Simulation summary

compound & symmetry & system & method & cell volume per atom [A^3/atom] & lab value \\
\hline
CdSnO$_2$ & No. 99 & under 3 GPa & rev-vdW-DF2 & 15.9 & - \\
Ba$_3$MgP$_2$O & No. 123 & - & PET-OMat-S (machine-learned potential) & 33.2 & - \\
W3MoS8 & Imm2 & - & DFT (LDA) & 17.0 & - \\
BaSnO$_2$ & No. 99 & -2.25% isotropic strain within the (001) plane & PET-OMAD-S (machine-learned potential) & 18.2 & - \\
cadmium indium selenide & No. 121 & under 1.5 GPa & DFT-PBE & 28.6 & - \\
WMo$_5$N$_6$ & No. 12 & uniaxially strained by +3% along [001] & DFT-r2SCAN & 10.2 & - \\
ordered Si$_{0.5}$Ge$_{0.5}$ & No. 51 & uniaxially strained by +2.4% along [001] & GFN1-xTB (tight binding) & 23.3 & - \\
ordered Sn$_{0.5}$Ge$_{0.5}$Si$_2$N$_4$ & No. 6 & +2.4% isotropic strain within the (001) plane & GFN1-xTB (tight binding) & 12.3 & - \\
Fe$_2$VSi$_2$ & No. 57 & - & DFT-PBE & 11.9 & - \\
Ta2W3VC6 & Cm & - & DFT-PBEsol & 10.5 & - \\
Ba$_2$PbSnO$_6$ & No. 123 & - & DFT-r2SCAN & 15.0 & - \\
ordered Al$_{0.25}$In$_{0.5}$Ga$_{0.25}$N & No. 8 & - & DFT-PBE & 13.5 & - \\
MgScS$_2$I & No. 119 & +1.5% isotropic strain within the (001) plane & BLYP & 28.8 & - \\
ordered Zr$_{0.5}$Ti$_{0.5}$N & No. 59 & - & DFT-PBE & 10.9 & - \\
Co$_2$PdPtCu$_4$ & No. 99 & under 15 GPa & EAM (force field) & 11.3 & - \\
Au$_2$MgInSn & No. 187 & - & DFT-PBEsol & 22.0 & - \\
PbMgS2 & P3m1 & - & DFT-PBE & 28.9 & - \\
ordered Sn$_{0.5}$Ge$_{0.5}$N & No. 122 & - & DFT-r2SCAN & 14.5 & - \\
Sr$_2$TiNbO$_6$ & No. 123 & +1.5% isotropic strain within the (001) plane & PET-OMat-S (machine-learned potential) & 13.3 & - \\
β-trimagnesium diarsenide & No. 164 & - & DFT-PBE & 21.6 & Mg3As2 (Pn-3m): volume 22.70 Å³/atom (diffraction) \\
AlPN$_2$ & No. 156 & - & rev-vdW-DF2 & 12.5 & - \\
beta-trisilicon tetranitride & - & uniaxially strained by +1% along [0001] & DFT-PBE & 10.7 & unstrained Si3N4 (P63/m): volume 10.39 Å³/atom (150 K, diffraction) \\
SnSi3Ge4 & P3m1 & +1% biaxial strain in the (11-20) plane & GFN1-xTB (tight binding) & 24.6 & - \\
BaSrHgAs$_2$ & No. 156 & - & DFT-PBEsol & 30.0 & - \\
ordered Mg$_{0.75}$Zn$_{0.25}$Se & No. 166 & - & PET-OMat-S (machine-learned potential) & 20.6 & - \\
In2NSb & R3m & +1.5% uniaxial strain along [11-20] & DFT-PBEsol & 23.6 & - \\
KBaTi$_2$O$_6$ & No. 123 & +0.8% isotropic strain within the (001) plane & DFT (LDA) & 12.2 & - \\
TiVC2 & Fd-3m & - & DFT-PBEsol & 9.3 & - \\
Sc$_4$TiN$_4$P & No. 8 & -4.5% isotropic strain within the (100) plane & MACE-MPA-0 (machine-learned potential) & 11.9 & - \\
TiSiC2 & P63mc & - & DFT-PBEsol & 11.6 & - \\
GaAlAs2 & P3m1 & - & PET-OMat-S (machine-learned potential) & 23.7 & - \\
Mg7Se2Te5 & R3m & - & DFT-PBE & 32.2 & - \\